Formula	Space group	Case	Theory	Remark	Volume [Å³ per atom]	measured
Ti2Pt2GeSi	Pmn21	-0.5% uniaxial strain along [010]	GGA-PBEsol	-	14.9	-
Re3Ir	I4/mmm	-2% biaxial strain in the (001) plane	MACE-MPA-0 (machine-learned potential)	-	14.5	-
Li2TiTeO6	Pmm2	-	CHGNet 0.3.0 (machine-learned potential)	-	12.0	-
tetragonal zirconium dihydride	-	-	MACE-MPA-0 (machine-learned potential)	doubtful: it relaxed to a cell whose proportions differ from the given one's by over 8%	9.3	volume = 9.09 Å³/atom (diffraction)